Within r2SCAN meta-GGA, GeSi<sub>7</sub>C<sub>8</sub> (space group R3m, No. 160) is found to have a formation energy of -0.3 eV per atom.
InGa3AsSb3 (space group Cm) was studied in MACE-MPA-0 (machine-learned potential), where its formation energy equals 0.0 eV per atom.
Within DFT-LDA, Sn<sub>2</sub>Hg<sub>2</sub>As<sub>3</sub>Sb (space group C2, No. 5) (remark: doubtful: it includes the strain energy of another functional's geometry) is found to have a formation energy of 0.0 eV per atom.
Within HSE06 hybrid DFT, RuKO<sub>3</sub> (space group P2<sub>1</sub>/m, No. 11) (remark: doubtful: it includes the strain energy of another functional's geometry) is found to have a formation energy of -1.2 eV per atom.
Within r2SCAN meta-GGA, AlLaSi (space group I4<sub>1</sub>md, No. 109) is found to have a formation energy of -0.7 eV per atom.
Within DFT (PBEsol), Ni2CuAl (space group P4/mmm) is found to have a formation energy of -0.4 eV per atom. As measured, Ni2CuAl (alloy, Pm-3m) has a formation enthalpy of -155.6 kJ/mol (high-temperature direct reaction calorimetry).
Within DFT (PBEsol), Zn<sub>3</sub>CdMgS<sub>5</sub> (space group R3m, No. 160) is found to have a formation energy of -0.9 eV per atom.
Within DFT-LDA, ZnAgAu<sub>2</sub> (space group P4/mmm, No. 123) is found to have a formation energy of -0.2 eV per atom.
Within r2SCAN meta-GGA, MoCoRh5In (space group Pmmm) is found to have a formation energy of -0.2 eV per atom.
Zn<sub>2</sub>Be<sub>2</sub>STe<sub>3</sub> (space group Pm, No. 6) was studied in OFR2 (remark: doubtful: it includes the strain energy of another functional's geometry), where its formation energy equals -0.5 eV per atom.
LaCsSTe (space group R3m, No. 160) was studied in r2SCAN meta-GGA, where its formation energy equals -2.0 eV per atom.
ScCd<sub>2</sub>NaSe<sub>3</sub>S (space group Cm, No. 8) was studied in r2SCAN+rVV10, where its formation energy equals -1.2 eV per atom.
Al<sub>3</sub>P<sub>2</sub>N (space group I-4m2, No. 119) was studied in PET-OMat-S (machine-learned potential), where its formation energy equals -0.7 eV per atom.
Zn<sub>5</sub>Cd<sub>2</sub>O<sub>7</sub> (space group R3m, No. 160) was studied in vdW-DF-cx (remark: doubtful: it includes the strain energy of another functional's geometry), where its formation energy equals -1.4 eV per atom.
MgGe4Se5 (space group C2/m) was studied in r2SCAN meta-GGA, where its formation energy equals -0.4 eV per atom.
Within r2SCAN+D3(BJ), Nb<sub>2</sub>YKCs<sub>2</sub>O<sub>8</sub> (space group P3m1, No. 156) is found to have a formation energy of -2.9 eV per atom.